DFT results

r2SCAN run on Mg₃Ru₂Y₂ (C2/m, monoclinic), 99Ru Mössbauer effect finished: isomer shift against Ru metal (Ru) = 0.13 mm/s, quadrupole coupling (Ru) = 0.31 mm/s, field gradient Vzz (Ru) = 3.99 ×10²¹ V/m², field gradient's asymmetry (Ru) = 0.05
r2SCAN run on As₂O₇RbSc (P2₁/c, monoclinic) finished: volume = 16.1 Å³ per atom [expt.: volume = 15.93 Å³/atom (293 K, diffraction)]
r2SCAN+rVV10 run on Sr3Pt4Sb4 (Immm) finished: volume = 25.1 Å³ per atom
r2SCAN run on Ni3RuPt12 (P4/mmm) finished: sizes of spin moments (with spin-orbit coupling, Ru) = 1.72 μB, net spin moment (with spin-orbit coupling) = 7.72 μB per formula unit
r2SCAN run on AgAl₇ (Fmmm, orthorhombic) finished: volume = 16.2 Å³ per atom
r2SCAN with spin–orbit coupling run on Cs₂O₁₃P₃Sb₃ (P1̄, triclinic) finished: r2SCAN gap with the coupling = 4.27 eV
r2SCAN run on antimonic oxide (Sb₂O₅) (Cmcm, orthorhombic) finished: mean electron mass = 0.33 electron masses
r2SCAN run on CeK₂Li₂S₄ (C2/m, monoclinic) finished: energy of formation = -1.73 eV per atom